First-principles data

When LiAgCl2 (I-42d) is calculated with r2SCAN50, the calculated max. energy gap near EF is 7.162 eV and the calculated HOMO-LUMO energy gap ΔEHL is 7.162 eV.
We ran PBEsol on a Sn_Al center in tetragonal zinc aluminum selenide (I-42m, tetragonal) (substituted fraction x = 1/10) and found that its calculated max. energy gap near EF is 1.032 eV and its calculated HOMO-LUMO energy gap ΔEHL is 0.000 eV. In experiments on undoped ZnAl2Se4 (I-4), the band gap is 3.52 eV (13 K, optical energy gap).